- monoclinic MgPbSn$_2$Se$_4$ (No. 10): DFT-LDA volume 25 Å³ per atom
- orthorhombic Mn$_3$PtNi$_2$ (No. 51): TM density of states within about 0.4 eV of the Fermi level 0.543 states/eV per atom, spin polarisation near the Fermi level -23.76 %, largest spin moment on one atom 3.682 μB
- orthorhombic Pb$_2$CdSnTe$_4$ (No. 74), Imma-type order, 46% pairs of dissimilar atoms: DFT-LDA (remark: doubtful: it includes the strain energy of another functional's geometry) energy of formation -0.3 eV per atom
- cubic IrSn$_2$ (No. 225), (110) in-plane biaxial strain of +1.5%: PET-MAD-S 1.6 (machine-learned potential) volume 22 Å³ per atom [experiment: unstrained IrSn2 (Fm-3m): volume = 21.22 Å³/atom (diffraction)]
- rhombohedral Ge$_5$Si$_2$ (No. 160), P = 1.5 GPa: DFT (PBEsol) mean electron mass 0.24 electron masses
- hcp Hf: SCAN density of states within about 0.2 eV of the Fermi level 0.721 states/eV per atom, mean Fermi velocity 4.000 10⁵ m/s
- trigonal ordered GaP$_{0.5}$Sb$_{0.5}$ (No. 156): DFT (PBEsol) volume 24 Å³ per atom
- monoclinic AuF$_3$ (No. 12): r²SCAN+D3(BJ) onset of strong absorption (10 per μm) 4.987 eV, reflectance at 589 nm 10.41 %, refractive index at 589 nm 1.946, extinction coefficient at 589 nm 0.099, refractive index at 193 nm 0.943, extinction coefficient at 193 nm 1.328
- cubic AgBC$_4$As$_4$ (No. 215): DFT-LDA (remark: doubtful: it includes the strain energy of another functional's geometry) energy of formation 1.5 eV per atom
- monoclinic Mg$_4$ZnSe$_2$Te$_3$ (No. 8): PET-MAD-S 1.6 (machine-learned potential) (remark: without LO-TO splitting) top optical phonon 300 cm⁻¹
- HfMoSe4 (P-3m1): HISS calculated band gap 0.0 eV
- monoclinic Ca$_3$WO$_6$ (No. 14), +1.2% uniaxial strain parallel to [100]: HSE06 hybrid DFT onset of strong absorption (10 per μm) 5.027 eV, reflectance at 589 nm 11.97 %, refractive index at 589 nm 2.058, extinction coefficient at 589 nm 0.000, refractive index at 193 nm 1.800, extinction coefficient at 193 nm 1.562
- cubic IrRh$_7$ (No. 225): HSE06 hybrid DFT (remark: without LO-TO splitting) top optical phonon 244 cm⁻¹
- Hf2SnSiO8 (Imm2): SevenNet-0+D3(BJ) (machine-learned potential) bulk modulus 212 GPa
- CaAu4P2 (R-3m): vdW-DF3-opt2 volume 19 Å³ per atom
- monoclinic Pd$_4$AuCuSn$_4$ (No. 6): BEEF-vdW density of states within about 0.2 eV of the Fermi level 0.368 states/eV per atom
- tetragonal Zr$_6$RuRh (No. 139), (001) biaxial strain, ε$_∥$ = -3.6%, ε$_⊥$ = 0: HSE06 hybrid DFT density of states within about 0.2 eV of the Fermi level 0.575 states/eV per atom, energy relative to the unstrained cell 53.23 meV/atom, mean in-plane stress, positive in tension -12.77 GPa
- orthorhombic Ba$_2$CaAs$_2$ (No. 72): MS0 hole mass (harmonic mean over directions) 0.402 m_e
- orthorhombic Ga$_2$AlN$_3$ (No. 21): PET-OMAD-S (machine-learned potential) volume 11 Å³ per atom
- orthorhombic Mg$_2$Co$_5$O$_7$ (No. 44): rigid-ion Morse (force field) bulk modulus 119 GPa
- tetragonal V$_2$Ni$_3$ (No. 139): MACE-MPA-0 (machine-learned potential) elastic constant C44 115.0 GPa, Poisson's ratio (Hill average) 0.328, longitudinal speed of sound in a polycrystal 5.956 km/s, transverse speed of sound in a polycrystal 3.015 km/s, elastic Debye temperature 442.5 K
- rhombohedral CS$_{14}$ (No. 166), P = 8 GPa: RS-DDH calculated smallest direct gap 3.156 eV
- tetragonal LaFe$_4$Al$_8$ (No. 139), (001) biaxial strain, ε$_∥$ = -2.25%, ε$_⊥$ = 0: AM05 net moment 0.4 μB per atom
- CrB-type YGe (No. 63): PET-MAD-S 1.6 (machine-learned potential) volume 23 Å³ per atom